At the r2SCAN level, Sc4Pt3Zn (space group P4/mmm) (-0.8% biaxial strain in the (001) plane) shows a volume of 17.7 A^3/atom.
At the MACE-MPA-0 (machine-learned potential) level, Y3As2Bi (space group P-3m1) (P-3m1 order with 33% unlike pairs) shows a volume of 26.9 A^3/atom.
At the PET-MAD-S 1.6 (machine-learned potential) level, Ag5F4Br (space group I4/m) shows a volume of 16.4 A^3/atom.
According to rVV10, CH₅NSe₂ (space group Pc, No. 7) (at 4 gigapascals) has a volume of 11.9 A^3/atom.
According to vdW-DF-cx, BiLaTe (space group P4/nmm, No. 129) has a volume of 32.0 A^3/atom.
According to r2SCAN, ordered Sn₀.₂₅Ge₀.₇₅Se (space group R3̄m, No. 166) has a volume of 23.4 A^3/atom.
According to GFN1-xTB (tight binding), rock-salt indium(III) nitride (space group Fm3̄m, No. 225) (biaxial ε∥ = -1.6%, (001) plane) has a volume of 14.0 A^3/atom. In the lab, unstrained InN (P63mc) shows a volume of 15.39 Å³/atom (diffraction).
At the EAM (force field) level, tetrataenite (NiFe) shows a volume of 10.3 A^3/atom. When NiFe (P4/mmm) is measured, the volume is 11.49 Å³/atom (diffraction).
According to SevenNet-l3i5 (machine-learned potential), K3NbO4 (space group I-42m) has a volume of 22.4 A^3/atom.
According to r2SCAN+rVV10, Al₃Rh₂Ru (space group P3̄m1, No. 164) has a volume of 13.1 A^3/atom.
At the r2SCAN+D3(BJ) level, RuCu2O5 (space group I4mm) (-2.4% biaxial strain in the (001) plane) shows a volume of 15.7 A^3/atom.
At the r2SCAN+D3(BJ) level, AuCl₃ (gold trichloride) (space group P2₁/c, No. 14) (biaxial ε∥ = +3%, (001) plane) shows a volume of 26.6 A^3/atom. In the lab, unstrained AuCl3 (P21/c) shows a volume of 26.81 Å³/atom (diffraction).
According to PET-OMat-S (machine-learned potential), Al₂In₂ScN₅ (space group R3m, No. 160) (R3m atomic arrangement with 30% mixed pairs) has a volume of 13.6 A^3/atom.
According to PET-OMat-S (machine-learned potential), W₅Ti₂ (space group Fmmm, No. 69) has a volume of 16.2 A^3/atom.
According to HSE06, ZnHgMg₂Se₃S (space group Cm, No. 8) (at 4.5 gigapascals) has a volume of 23.5 A^3/atom.
At the PET-OMat-S (machine-learned potential) level, Ni₂SiO₄ (nickel(II) orthosilicate) (space group Fd3̄m, No. 227) (-1.5% [111] uniaxial strain) shows a volume of 9.5 A^3/atom. When unstrained Ni2SiO4 (Fd-3m) is measured, the volume is 9.30 Å³/atom (296 K, diffraction).
According to PET-OMat-S (machine-learned potential), Al₃Ti₆C₂N (space group P6₃22, No. 182) (biaxial ε∥ = -1.5%, (0001) plane) has a volume of 13.4 A^3/atom.
At the MACE-MPA-0 (machine-learned potential) level, CaLaPO (space group R3̄m, No. 166) shows a volume of 22.6 A^3/atom.
At the PET-MAD-S 1.6 (machine-learned potential) level, Ta (tantalum metal) (space group Cccm, No. 66) shows a volume of 18.3 A^3/atom. When Ta (P-421m) is measured, the volume is 18.41 Å³/atom (diffraction).
According to r2SCAN, Fe₂RhOsLa₄Si₈ (space group Cm, No. 8) (biaxial ε∥ = +0.5%, (001) plane) has a volume of 18.7 A^3/atom.
At the rigid-ion Morse (force field) level, Ti₄SrBa₅O₁₄ (space group Amm2, No. 38) (at 3 gigapascals) shows a volume of 13.8 A^3/atom.
According to r2SCAN, NiRh₄Mo₃ (space group Cmm2, No. 35) has a volume of 14.1 A^3/atom.
According to rev-vdW-DF2, ZnSeO₄ (zinc selenate) (space group I4₁/a, No. 88) (+0.75% [100] uniaxial strain) has a volume of 12.2 A^3/atom.
At the PET-OMat-S (machine-learned potential) level, Cr3Si-type Nb₃Sb (+2% [001] uniaxial strain) shows a volume of 19.0 A^3/atom. Experiment gives unstrained Nb3Sb (Pm-3n) a volume of 18.19 Å³/atom (diffraction).